As measured, GeSe2 (P21/c) has a band gap of 2.74 eV (at an unstated temperature). At the GGA-PBE level, GeSe2 (Ibam) shows a calculated band gap of 0.60 eV. According to PBE+D3(BJ), a 2D slab of SnMoS₄ (tin molybdenum sulfide) (Cm, No. 8) (1 layer thick) has a work function φ of 5.90 eV. In the lab, KHF2 (I4/mcm) shows a formation enthalpy of -219.98 kcal/mol (298 K). According to GGA-PBEsol, tetragonal potassium bifluoride has an E_f of -2.33 eV/atom. According to GGA-PBE, Ga2AsBi (R3m) has a calculated band gap of 0.00 eV. At the MACE-MPA-0 (machine-learned potential) level, a (100)-oriented surface of Bi₂OSe₂ (P4/nmm, No. 129) (6.1 Å thin film) shows an E_surf of 0.49 J m-2. At the GGA-PBEsol level, a (112̄0)-oriented surface of Al₄N₃P (P3m1, No. 156) (4.9 Å thin film) shows a CBM depth below vacuum of 3.72 eV. At the r²SCAN level, a neutral v_Mo center (site 1 of 2) in TaWMo₂P₄ (tantalum tungsten molybdenum phosphide) (Amm2, No. 38) (24-atom supercell) shows a density of states within about 0.4 eV of the Fermi energy of 0.312 states/eV per atom. According to r²SCAN, a neutral v_N center (next to 3 Si) in Zr₃Si₃N₈ (R3, No. 146) (28-atom supercell, referenced to the pure elements) (remark: doubtful: it includes the strain energy of another functional's geometry) has an E_f of 5.16 eV. According to r²SCAN, Al substituting for Sn in rutile SnO2 (P42/mnm) (1 in 8) has an a of 4.732 Å, a c of 3.163 Å, an average distance from the impurity site to the 6 nearest atoms of 1.947 Å and a change in cell volume per atom of -2.788 %. At the SevenNet-0 (machine-learned potential) level, Co₂CdSi (cobalt cadmium silicide) (P4/mmm, No. 123) shows a lowest optical-branch frequency at the BZ center (negative for an imaginary mode) of 94.46 cm-1. At the GGA-PBE level, a (112̄0)-oriented surface of ZnFeTe₂ (zinc iron telluride) (P3̄m1, No. 164) (10.4 Å thin film) (remark: doubtful) shows a work function φ of 4.39 eV. In the lab, Co (Fm-3m) shows a saturation moment per atom of 1.7 μB (close-packed cubic). According to WC, Co (Fm-3m) has a net magnetic moment μ of 1.62 Bohr magnetons per atom. According to MACE-MPA-0+D3(BJ) (machine-learned potential), W3S4Se2 (Cm) (remark: without LO-TO splitting) has a highest phonon wavenumber at q = 0 (without LO–TO splitting) of 412 cm-1. At the GGA-PBE level, the (0001) surface of β-Si3N4 (P63/m) (5.8 Å film) shows a VBM depth below vacuum of 6.18 eV. At the r²SCAN+D3(BJ) level, InGaSe₂ (indium gallium selenide) (P3̄m1, No. 164) shows an electron effective mass of 0.12 mₑ. At the GGA-PBEsol level, a neutral v_Co center in cobalt aluminide (R3̄m, No. 166) (32-atom supercell) shows a density of states within about 0.4 eV of the Fermi energy of 0.896 states/eV per atom, a spin polarization ratio near the Fermi energy of -23.54 %, a net spin magnetic moment per cell of 8.09 Bohr magnetons and a maximum atom-resolved spin moment of 0.719 Bohr magnetons.